First-principles data

Task: estimate the GW (G₀W₀@LDA) result for zinc-blende gallium(III) phosphide.
Answer: calculated band gap 2.34 eV
Experiment gives GaP (F-43m) a band gap of 2.25 eV (zincblende, 300 K).

Task: estimate the GGA-PBE result for IrPtGeSi in Pm, no. 6 (biaxially strained by +0.5% in the (010) plane).
Answer: calculated band gap 0.00 eV

Q: What does PBE+SOC give for BaSrF₄ in P4/mmm, no. 123?
A: The calculated band gap is 6.46 eV.

Task: estimate the HSE result for MgCd₂ZnO₄ in P3m1, no. 156 (biaxially strained by -1.2% in the (101̄0) plane).
Answer: calculated band gap 1.49 eV

Q: What does LDA give for 4H-silicon carbide (initial structure: P63mc)?
A: The calculated band gap is 2.27 eV.
When SiC (P63mc) is measured, the band gap is 3.26 eV (4H polytype).

Task: estimate the GGA-PBE result for CrCoCuPb in F-43m (remark: doubtful).
Answer: calculated band gap 0.00 eV

Q: What does HSE06@PBE give for In2Ga2AlN5 in Imm2 (+2% biaxial strain in the (001) plane)?
A: The calculated band gap is 1.96 eV.

Task: estimate the GGA-PBE result for HgCdC₂O₆ in R3̄, no. 148.
Answer: calculated band gap 1.45 eV

Task: estimate the GGA-PBE result for Ga₂Al₃P₅ in I4̄m2, no. 119.
Answer: calculated band gap 1.65 eV

Q: What does revPBE give for HAlO₂ in Pmmn, no. 59?
A: The calculated band gap is 5.25 eV.

Q: What does TPSS give for rock-salt CaO in Fm-3m (at 9 GPa)?
A: The calculated band gap is 3.72 eV.
In experiments on CaO (Fm-3m) at ambient pressure, the optical gap is 6.9 eV (at an unstated temperature).

Q: What does r²SCAN give for WMoSb2 in P-6m2 (+1.6% biaxial strain in the (10-10) plane)?
A: The calculated band gap is 0.00 eV.